MnHgCl2 (C2/m)
functional: SevenNet-0 (machine-learned potential)
remark: doubtful: it relaxed to a cell whose proportions differ from the given one's by over 8%
heat of formation: -0.89 eV per atom

AgPbSeF (P4/nmm, tetragonal), -0.5% biaxial strain in the (001) plane
functional: N12
energy difference ΔE with respect to the unstrained lattice: 0.291 meV/atom
mean in-plane normal stress in the tension-positive convention: -0.378 GPa

TiPtGe (P-6m2)
functional: HSE06
lowest q = 0 optical phonon frequency ν_opt (minus sign if imaginary): 100.3 cm⁻¹

Cu2AlBiO6 (R3)
functional: r²SCAN
V/N: 10.7 Å³ per atom

ordered Ga₀.₅Al₀.₅N (P-4m2, tetragonal), at 2.5 GPa
functional: M05
theoretical E_g: 5.19 eV

La₂Sn₂S₃OCl₂ (Pm, monoclinic)
functional: HSE06
heat of formation: -1.84 eV per atom

ordered Cd₀.₂₅Zn₀.₇₅O (P-4m2, tetragonal)
functional: PBEsol
bulk modulus K: 135 GPa

iron aluminum boride Fe₂AlB₂ (Cmmm, orthorhombic)
functional: MACE-MPA-0 (machine-learned potential)
V/N: 8.6 Å³ per atom
observed: volume = 9.28 Å³/atom (diffraction)

Mg-Ti-Zn-Ga compound MgTiZnGa (Pmmm, orthorhombic)
functional: HSE06
V/N: 16.2 Å³ per atom

HfTi₂S₂Se₄ (P3m1, trigonal)
functional: rVV10
lowest q = 0 optical phonon frequency ν_opt (minus sign if imaginary): 21.34 cm⁻¹

B₇N₄P₃ (I-4m2, tetragonal), at 4.5 GPa
functional: GFN1-xTB (tight binding)
theoretical E_g: 1.78 eV

Ti (Fddd)
functional: HSE06
electronic density of states near the Fermi level (within about 0.2 eV): 1.046 states/eV per atom
average electron speed at the Fermi level: 3.219 10⁵ m/s

K₃Sc₃Se₂STe₃ (Cm, monoclinic)
functional: TM
heat of formation: -1.51 eV per atom

Ti-Nb-Zn compound TiNbZn₂ (P4/mmm, tetragonal), -2% uniaxial strain along [100]
functional: PBEsol
electronic density of states near the Fermi level (within about 0.2 eV): 0.687 states/eV per atom
average electron speed at the Fermi level: 3.857 10⁵ m/s
energy difference ΔE with respect to the unstrained lattice: 2.290 meV/atom
applied uniaxial stress (σ > 0 for tension): -2.375 GPa

Zn₅S₃SeTe (R3m, rhombohedral)
functional: BEEF-vdW
V/N: 23.0 Å³ per atom

SrAs₂S₄ (P1, triclinic)
functional: AFQMC
crystal binding energy relative to isolated atoms: 3.590 eV per atom

AuLi3 (Pm-3m)
functional: r2SCAN+SOC
electronic density of states near the Fermi level (within about 0.2 eV): 0.318 states/eV per atom

TaMo5 (P4/mmm)
functional: HSE06
electronic density of states near the Fermi level (within about 0.2 eV): 0.422 states/eV per atom

lanthanum nickel oxide LaNiO₃ (Imma, orthorhombic), +0.75% shear strain between [010] and [001]
functional: r2SCAN-L
electronic density of states near the Fermi level (within about 0.2 eV): 0.307 states/eV per atom

rubidium lithium mercury fluoride RbLiHgF₆ (P312, trigonal), on the lattice of KLiHgF6
functional: r²SCAN
lowest q = 0 optical phonon frequency ν_opt (minus sign if imaginary): -151.2 cm⁻¹

Rb₃SeO₄F (P-43m, cubic)
functional: B3PW91
theoretical direct band gap: 6.334 eV

LaPd4In2 (I4/mmm)
functional: PET-MAD-S 1.6 (machine-learned potential)
heat of formation: -0.75 eV per atom

Sn₂TiS₅Se (Cm, monoclinic)
functional: vdW-DF-cx
remark: doubtful: it includes the strain energy of another functional's geometry
heat of formation: -0.81 eV per atom

Al₂BiAsTe₄ (P2/m, monoclinic)
functional: PBEsol
lowest q = 0 optical phonon frequency ν_opt (minus sign if imaginary): -44.06 cm⁻¹

calcium magnesium sulfide CaMg₂S₃ (Immm, orthorhombic)
functional: LDA
CBM effective mass: 0.24 m0

potassium thallium indium oxide K₂TlInO₄ (P2/m, monoclinic)
functional: evGW0@r2SCAN
theoretical E_g: 2.78 eV

indium gallium aluminum antimonide InGa₃Al₂Sb₆ (Cm, monoclinic)
functional: r²SCAN
reciprocal of the direction-averaged inverse hole effective mass: 0.096 m0
Γ-point frequency of the computational cell's topmost phonon branch: 317.6 cm⁻¹
enthalpy of mixing ΔH_mix from the Cm end members Ga₂AlSb₃ and In₂AlSb₃: 6.686 meV/atom

gallium aluminum nitride GaAl₂N₃ (Cmc2₁, orthorhombic)
functional: r²SCAN
remark: without LO-TO splitting
highest optical phonon frequency at Γ: 735 cm⁻¹

CsAlSe3 (Cc)
functional: LAK
remark: doubtful: it includes the strain energy of another functional's geometry
heat of formation: -1.07 eV per atom

Au2NiAg3In2 (C222)
functional: WC
electronic density of states near the Fermi level (within about 0.4 eV): 0.402 states/eV per atom

ordered In₀.₅Al₀.₅Zr₃ (P4/mmm, tetragonal)
functional: r²SCAN
V/N: 21.6 Å³ per atom

In₆GaP₄As₃ (R3m, rhombohedral)
functional: r²SCAN
remark: without LO-TO splitting
highest optical phonon frequency at Γ: 333 cm⁻¹